Computed values

Compound, Space group, experimental value, Theory, Cell volume per atom [Å³ per atom]
Mn5FeAs2Se2, P4mm, -, r²SCAN, 18.8
Y2NiB10, "Pbam, No. 55", -, r²SCAN, 9.8
Li3Hf2TaIr2PtGa2Si, "Cm, No. 8", -, r²SCAN, 14.8
BN, "Imm2, No. 44", BN (F-43m): volume = 5.91 Å³/atom (diffraction), r²SCAN, 10.6
MgCu3H, "Pm-3m, No. 221", -, r²SCAN, 11.0
Ca2Al2SnSi6O18(OH)2·2H2O, P21/c, -, r²SCAN, 11.5
Na5(CN2)2(N3), "I4/mmm, No. 139", -, r²SCAN, 13.1
ScAlBr4Cl2, C2, -, r²SCAN+rVV10, 27.4
TiSiO4, "Cmmm, No. 65", -, r²SCAN, 9.1
Sc3C2S2, C2/m, -, r²SCAN, 15.2
LaScSiO, "P4/nmm, No. 129", -, r²SCAN, 21.8
SrCuTeF, P4/nmm, -, r²SCAN, 20.7